At the GW (G0W0@PBE) level, wurtzite zinc(II) oxide (No. 186) shows a calculated band gap of 1.9 eV. In experiments on ZnO (P63mc), the band gap is 3.44 eV.
According to LDA, antifluorite lithia (10 GPa) has a calculated band gap of 5.1 eV. Measurements on Li2O (Fm-3m) at ambient pressure find a band gap of 8.0 eV.
At the HSE06 level, ordered Mg0.5Zn0.5O (No. 123) shows a calculated band gap of 3.4 eV. In experiments on Mg0.5Zn0.5O (alloy), the band gap is 4.5 eV (film).
At the HSE06 level, InAl3As4 (P-43m) shows a calculated band gap of 2.2 eV.
According to GW (G0W0@PBE), BaCO3 (R3m) (+4.5% uniaxial strain along [0001], other dimensions held) has a calculated band gap of 6.7 eV.
According to optB88-vdW, Ca2PI (No. 166) (4 GPa) has a calculated band gap of 1.4 eV.
According to GW (G0W0@PBE), wurtzite zinc(II) sulfide (No. 186) (+2.4% [0001] uniaxial strain) has a calculated band gap of 3.3 eV. Experiment gives unstrained ZnS (2H, P63mc) a band gap of 3.91 eV (2 K, gap at Gamma).
According to HSE06, TiSi2C3 (No. 156) ((0001)-plane biaxial strain: +0.75%) has a calculated band gap of 2.1 eV.
According to r²SCAN, TiMo (No. 67) has a calculated band gap of 0.0 eV.
According to r²SCAN+D3(BJ), SrSnP (No. 129) has a calculated band gap of 0.0 eV. In experiments on SrSnP (P4/nmm), the band gap is 0 eV (a metal, no gap).
At the WC level, anduoite (ruthenium diarsenide) shows a calculated band gap of 0.4 eV. As measured, RuAs2 (Pnnm) has a band gap of 0.69 eV (powder, temperature-dependent resistivity).
At the GW (G0W0@PBEsol) level, B2NP (P-4m2) (-1% uniaxial strain along [001]) shows a calculated band gap of 1.3 eV.